First-principles data

UTl2S4 (Pbam) by r²SCAN + spin-orbit coupling → SOC-induced valence-band spin splitting 0.00 meV, valence-band linear Rashba/Dresselhaus spin-splitting coefficient 0.00 eV Å, conduction-band spin splitting Δ_c 0.00 meV, SOC-induced spin-splitting parameter α (conduction band) 0.00 eV Å
Pd6MnGe (P4/mmm) by r²SCAN → real dielectric function ε_1(633 nm) -0.35, absorptive part ε_2 of the complex permittivity for 633 nm light 26
In2ScNaI6 (R3) by r²SCAN+rVV10 → magnitude of the Sc quadrupole coupling constant 0.805 MHz, highest pure quadrupole resonance frequency of scandium 0.173 MHz
CdBaRb2As2 (Pmc2_1) by r²SCAN+rVV10 → hole effective mass along the a axis 0.85 m_0, hole effective mass along [001] 0.86 m_0, hole eff. mass (b direction) 11 m_0
CrCoTe6 (R-3) by r²SCAN → plasma energy 2.13 eV, RMS Fermi velocity 3.47 ×10⁵ m/s, product of electrical resistivity ρ and carrier mean free path λ 40.8 ×10⁻¹⁶ Ω m², lowest Drude plasma frequency 2.04 eV, maximum Drude plasma frequency 2.30 eV, electrical resistivity times electron mean free path (ρ·λ) for transport along the best axis 34.5 ×10⁻¹⁶ Ω m²
Rh4PtZn2Ga (P4/mmm) by r²SCAN → Rh 4d partial density of states at the Fermi level per eV per Rh atom 1.24, Pt 5d partial density of states at the Fermi level per eV per Pt atom 1.40, Zn 3d partial density of states at the Fermi level per eV per Zn atom 0.020, Ga 4s partial density of states at the Fermi level per eV per Ga atom 0.093, Ga 4p partial density of states at the Fermi level per eV per Ga atom 0.12
Ba2YbCu3O7 (Pmmm) by r²SCAN → maximum local spin magnetic moment μ_spin within a sphere 0.88 μB
Al3V4Ti2 (C2/m) by r²SCAN → elastic constant C46 35.6 GPa
Al3Ir2NiZrHf2 (Amm2) by r²SCAN → ε_2 at 3 eV excluding the intraband (Drude) term 16, ε_2 at 5 eV excluding the intraband (Drude) term 11
ScAuS2 (C2/m) by r²SCAN shifted to the HSE06 gap → refractive index extrapolated to infinite wavelength 2.69, clamped-ion dielectric permittivity ε(∞) 7.21, RI at 589 nm 3.01, static electronic birefringence 0.363, refractive-index anisotropy at 589 nm 0.578, optical absorption edge at 1 μm⁻¹ (direct transitions only) 2.40 eV
Ta2Co3Ru (P63/mmc) by r²SCAN → plasma energy 1.78 eV, RMS Fermi velocity 1.16 ×10⁵ m/s, product of electrical resistivity ρ and carrier mean free path λ 20.4 ×10⁻¹⁶ Ω m², lowest Drude plasma frequency 1.71 eV, maximum Drude plasma frequency 1.93 eV, electrical resistivity times electron mean free path (ρ·λ) for transport along the best axis 17.6 ×10⁻¹⁶ Ω m²
ZrCaGeO5 (P-1) by r²SCAN shifted to the HSE06 gap → refractive index extrapolated to infinite wavelength 1.85, clamped-ion dielectric permittivity ε(∞) 3.42, RI at 589 nm 1.88, static electronic birefringence 0.075, refractive-index anisotropy at 589 nm 0.082, Abbe no. 44
AgSc6Te2 (P-62m) by r²SCAN → volume per atom 22.6 Å^3/atom [measured: AgSc6Te2 (Pnma): volume = 23.34 Å³/atom (diffraction)]
In2MgGeN4 (I-42m) by r²SCAN → ⟨q_Bader⟩(Mg) 1.70 e, ⟨q_Bader⟩(In) 1.52 e, ⟨q_Bader⟩(Ge) 2.04 e, ⟨q_Bader⟩(N) -1.70 e
InAuAgZr (F-43m) by r²SCAN → calculated E_g 0.00 eV
WVSe4 (P-6m2) by r²SCAN+rVV10 → d ln μ/d ln V of the magnetic moment μ 0.56, bulk modulus −V(∂P/∂V) 36.4 GPa
Ag2Ca3Br8 (C2/m) by r²SCAN+rVV10 → volume per atom 30.5 Å^3/atom
V2GaLaO8 (P-3m1) by r²SCAN → average electron effective mass 4.20 m_0
AlInNa2S4 (I-4) by r²SCAN+rVV10 → splitting of the top two valence bands 0.31 eV
SnDyGe (Cmcm) by r²SCAN → real dielectric function ε_1(633 nm) -1.9, absorptive part ε_2 of the complex permittivity for 633 nm light 18
InTi2C (R3m) by r²SCAN → C 2p orbital occupancy per atom 3.4, centroid of the occupied C 2p PDOS (E_F = 0) -3.56 eV
FeCoSi2 (Cm) by r²SCAN → volume per atom 10.6 Å^3/atom
Fe3B2O6 (Pnnm) by r²SCAN+U → hole effective mass along [001] 8.2 m_0, hole effective mass along the a axis 11 m_0
GaRhMgSc (F-43m) by r²SCAN → ⟨q_Bader⟩(Sc) 1.50 e, ⟨q_Bader⟩(Mg) 1.58 e, ⟨q_Bader⟩(Rh) -1.94 e, ⟨q_Bader⟩(Ga) -1.15 e
Cr2CaO7 (P2_1) by r²SCAN → enthalpy of formation -2.15 eV/atom
CrF3·3H2O (R3m) by r²SCAN+U+rVV10 → ⟨V_Bader⟩(Cr) 7.5 Å³, ⟨V_Bader⟩(O) 16.0 Å³, ⟨V_Bader⟩(H) 1.4 Å³, ⟨V_Bader⟩(F) 14.9 Å³
Fe2CaTlBr8 (P1) by HSE06 → max abs(m) in Fe atomic spheres 3.92 μB, max abs(m) in Br atomic spheres 0.17 μB
Ag3MnI6O18 (P-1) by r²SCAN → saturation magnetisation μ_0M_s 0.11 T
Pb2Cu10O16Se4Cl7 (Cm) by r²SCAN+rVV10 shifted to the HSE06 gap → refractive index extrapolated to infinite wavelength 1.97, clamped-ion dielectric permittivity ε(∞) 3.89, RI at 589 nm 2.06, static electronic birefringence 0.086, refractive-index anisotropy at 589 nm 0.118, Abbe no. 11
NaScC2N4 (Pbcn) by r²SCAN → EFG V_zz (Na) 0.59 ×10²¹ V/m², η of the EFG at Na 0.87, magnitude of the Na quadrupole coupling constant 1.48 MHz, highest pure quadrupole resonance frequency of sodium 0.828 MHz, EFG V_zz (Sc) 0.68 ×10²¹ V/m², η of the EFG at Sc 0.85
NiZnTe3O8 (C2) by r²SCAN+U → elastic constant C46 1.6 GPa
FeCaBaF7 (P2/c) by r²SCAN+U → elastic constant C44 20.1 GPa, elastic constant C55 21.1 GPa, elastic constant C66 35.1 GPa, elastic constant C15 -3.7 GPa, elastic constant C25 7.2 GPa, elastic constant C35 -3.3 GPa